compound  space group  case  experimental value  theory  remark  result
CSi7  #215  -  -  TPSS  -  density of states within about 0.2 eV of the Fermi energy 0.053 states/eV per atom
Cu2AgPd  #123  -  -  GGA-PBEsol  -  density of states within about 0.2 eV of the Fermi energy 0.289 states/eV per atom
gold(I) bromide  #225  -  -  r2SCAN+SOC  -  density of states within about 0.2 eV of the Fermi energy 0.338 states/eV per atom; average vF 4.126 10⁵ m/s
MoTiCa2O6  #87  -  -  GGA-PBE  -  density of states within about 0.2 eV of the Fermi energy 0.387 states/eV per atom; degree of spin polarisation around EF 12.58 %
FeNi  #221  -  FeNi (alloy, Fm-3m): ordered moment = 2.6 μB (for Fe, neutron diffuse scattering)  GGA-PBE  -  density of states within about 0.2 eV of the Fermi energy 1.570 states/eV per atom; degree of spin polarisation around EF -80.84 %; highest spin moment of any atom 2.804 Bohr magnetons; energy per atom referenced to the C2/m structure 88.62 meV atom⁻¹
Si5C3Ge2  #160  -  -  GFN1-xTB (tight binding)  doubtful: it relaxed to a cell whose proportions differ from the given one's by over 8%  density of states within about 0.2 eV of the Fermi energy 0.116 states/eV per atom
Ni2PdTiGe4  #6  -  -  DFT-LDA  -  density of states within about 0.2 eV of the Fermi energy 0.641 states/eV per atom
LuTaS2  R-3m  -  -  GGA-PBE  -  density of states within about 0.2 eV of the Fermi energy 0.694 states/eV per atom; average vF 4.799 10⁵ m/s
Al2NAs  #31  +2% uniaxial deformation along [100], cell otherwise fixed  -  GGA-PBE  -  density of states within about 0.2 eV of the Fermi energy 0.071 states/eV per atom
Sn2Ag3Ni3  #25  -  -  GGA-PBE  -  density of states within about 0.2 eV of the Fermi energy 0.619 states/eV per atom
Ga4NP2As  #160  -  -  GGA-PBE  -  density of states within about 0.2 eV of the Fermi energy 0.062 states/eV per atom
TiNiGe2Si2  C2  at 20 GPa  -  DFT-LDA  -  density of states within about 0.2 eV of the Fermi energy 0.514 states/eV per atom
Ni3Pd4  #166  +1% equibiaxial strain in (0001)  -  GGA-PBEsol  -  density of states within about 0.2 eV of the Fermi energy 1.617 states/eV per atom; degree of spin polarisation around EF -69.00 %; highest spin moment of any atom 0.919 Bohr magnetons; elastic strain energy 2.933 meV atom⁻¹; ⟨σ∥⟩ (tension positive) 3.523 GPa
HgMg2Li  #225  -  -  DFT-LDA  -  density of states within about 0.2 eV of the Fermi energy 0.255 states/eV per atom; average vF 11.10 10⁵ m/s
Mg2HgSn2S5  I4/mmm  -  -  r²SCAN  doubtful  density of states within about 0.2 eV of the Fermi energy 0.170 states/eV per atom
AuW  #221  -  -  GGA-PBE  -  density of states within about 0.2 eV of the Fermi energy 1.264 states/eV per atom; average vF 3.680 10⁵ m/s